{"compound": "Cl", "space_group": "Fmmm, No. 69", "system": "under 2 GPa", "expt.": "Cl (Cmce) at ambient pressure: highest zone-centre phonon 540 cm⁻¹ (15 K, Raman spectroscopy)", "method": "rVV10", "remark": "without LO-TO splitting", "highest zone-center phonon [cm-1]": 456}
{"compound": "Al₄TiO₈", "space_group": "C2/m, No. 12", "method": "MACE-MPA-0 (machine-learned potential)", "remark": "without LO-TO splitting", "highest zone-center phonon [cm-1]": 825}